First-principles data

Formula  Space group  System  experiment  Method  Volume [Å³ per atom]
SnCuNi2  No. 225  under biaxial strain of -3% in the (111) plane  unstrained SnCuNi2 (Fm-3m): volume = 13.05 Å³/atom (diffraction)  CHGNet 0.3.0 (machine-learned potential)  13.1
PbMgNaCs  No. 40  -  -  GGA-PBEsol  39.7
Pb2CGe  No. 160  uniaxial strain ∥ [0001]: +1.5%  -  PET-OMat-S (machine-learned potential)  26.2
SnBeCdMgS4  No. 82  -  -  PET-OMat-S (machine-learned potential)  23.2